Task: estimate the HSE06 result for GaAl3P2Sb2 [R3m] (+3.6% shear strain between [11-20] and [1-100]).
Answer: calculated direct gap Eg,dir 0.389 eV, strain energy Es 4.368 meV per atom and tangential stress 1.585 GPa

Q: What does HSE06 give for As4 Be1 Cd1 Si2 [I-4, tetragonal]?
A: The calculated direct gap Eg,dir is 1.844 eV.

Q: What does GW (G₀W₀@HSE06) give for zinc-blende ZnS [F-43m, cubic]?
A: The calculated direct gap Eg,dir is 3.899 eV.
Experiment gives it a band gap of 3.7 eV (zinc blende).

Q: What does HSE06 give for Mg3Te2S [Cc] (+1.5% biaxial strain in the (001) plane, other dimensions held)?
A: The calculated direct gap Eg,dir is 2.986 eV.

Q: What does M06-SX give for Cl2 O2 Pb2 Zn1 [C2/m, monoclinic]?
A: The calculated direct gap Eg,dir is 3.959 eV.

Task: estimate the TPSS result for ordered Zr0.25Ti0.25Hf0.5O2 [Immm, orthorhombic] (lattice parameters set to ZrTiGe2O8 values).
Answer: calculated direct gap Eg,dir 3.245 eV

Task: estimate the B3PW91 result for Cu2GaBTe4 [I-4].
Answer: calculated direct gap Eg,dir 2.102 eV

Q: What does HSE06+D3 give for Bi2OS2 [P4/nmm] (+4.5% shear strain between [001] and [100])?
A: The calculated direct gap Eg,dir is 1.151 eV, the strain energy Es is 1.604 meV per atom and the tangential stress is 0.588 GPa.
Experiment gives Bi2OS2 (P4/nmm) an optical gap of 0.99 eV (from a Tauc plot that assumes a direct transition, at an unstated temperature, by diffuse reflectance, on a powder).

Task: estimate the HSE06 result for Mo1 O6 Sr3 [C2/m, monoclinic].
Answer: calculated direct gap Eg,dir 3.855 eV

Task: estimate the GW (G₀W₀@r2SCAN) result for zinc-blende beryllium sulfide [F-43m, cubic].
Answer: calculated direct gap Eg,dir 7.509 eV

Task: estimate the HISS result for Bi1 Lu2 Nb1 O8 [C2, monoclinic].
Answer: calculated direct gap Eg,dir 3.949 eV

Task: estimate the HSE06 result for As1 Cd1 Na1 O4 [I-4, tetragonal].
Answer: calculated direct gap Eg,dir 4.457 eV

Q: What does PBEsol give for PbZrO3 [R-3]?
A: The calculated direct gap Eg,dir is 3.382 eV.

Task: estimate the DD-RSH-CAM result for indium tantalate (InTaO4) [Cmmm, orthorhombic] ((001) in-plane biaxial strain of +4.5%).
Answer: calculated direct gap Eg,dir 4.715 eV

Q: What does HSE06 give for In3GaAs4 [P-4m2]?
A: The calculated direct gap Eg,dir is 0.556 eV.
As measured, In0.75Ga0.25As (alloy, F-43m) has a band gap of 0.57 eV (12 K, band-to-band photoluminescence peak).

Q: What does optB88-vdW give for Br5 H2 In1 [P1, triclinic]?
A: The calculated direct gap Eg,dir is 2.296 eV.

Task: estimate the r2SCANh result for Al3 In3 N1 P5 [P3m1, trigonal] (+1% [1-100] uniaxial strain) (remark: doubtful).
Answer: calculated direct gap Eg,dir 0.360 eV

Task: estimate the r2SCAN+rVV10 result for ordered In0.25Ga0.5Al0.25Sb [R3m, rhombohedral].
Answer: calculated direct gap Eg,dir 0.294 eV

Task: estimate the r2SCAN result for Cd2 K2 Sn1 Te4 [C2/m, monoclinic].
Answer: calculated direct gap Eg,dir 1.395 eV

Q: What does LDA give for ThTlInF6 [P-6] (+3% biaxial strain in the (0001) plane)?
A: The calculated direct gap Eg,dir is 2.640 eV.

Q: What does B3LYP give for Ge2 O8 Sc1 Ta1 [I-4, tetragonal]?
A: The calculated direct gap Eg,dir is 5.582 eV.

Q: What does HSE06 give for As2 In4 N1 P1 [P-4m2, tetragonal] (remark: doubtful: the run may have ended in a false, metastable or unconverged electronic or spin state)?
A: The calculated direct gap Eg,dir is 0.174 eV.

Q: What does HSE06 give for hexagonal gallium(III) sulfide ((0001) in-plane biaxial strain of +2%)?
A: The calculated direct gap Eg,dir is 2.911 eV.
Experiment gives unstrained Ga2S3 (Cc) a band gap of 2.8 eV.

Task: estimate the DD-r2SCANH result for Al1 Be2 Cu1 Te4 [I-42m, tetragonal].
Answer: calculated direct gap Eg,dir 2.692 eV

Task: estimate the HSE06 result for ordered Mg0.75Zn0.25O [Cmmm, orthorhombic] ((001) in-plane biaxial strain of +2%).
Answer: calculated direct gap Eg,dir 5.087 eV

Task: estimate the HSE06 result for As1 Be1 Na1 [P4/nmm, tetragonal].
Answer: calculated direct gap Eg,dir 2.055 eV and hole effective mass (harmonic mean over directions) 0.295 m_e

Q: What does r2SCAN+D4 give for ordered SrS0.2Se0.8 [I4/mmm, tetragonal] (under 2 GPa)?
A: The calculated direct gap Eg,dir is 2.642 eV.

Task: estimate the LAK result for Pb2 Se1 Te2 Zn1 [I-4m2, tetragonal].
Answer: calculated direct gap Eg,dir 1.152 eV

Q: What does TASK give for SnGeO4 [I-4m2] (at 15 GPa)?
A: The calculated direct gap Eg,dir is 4.408 eV.

Task: estimate the GW (G₀W₀@r2SCAN) result for aluminum thiophosphate (AlPS4) [I222, orthorhombic].
Answer: calculated direct gap Eg,dir 4.731 eV

Q: What does LDA give for ordered Ba0.8Sr0.2O [I4/m, tetragonal]?
A: The calculated direct gap Eg,dir is 2.016 eV.

Q: What does HSE06 give for orthorhombic LaGaO3 [Pnma] (+3% shear strain between [001] and [010])?
A: The calculated direct gap Eg,dir is 5.546 eV, the strain energy Es is 3.443 meV per atom and the tangential stress is 3.113 GPa.
Experiment gives unstrained LaGaO3 (Pnma) a band gap of 4.4 eV.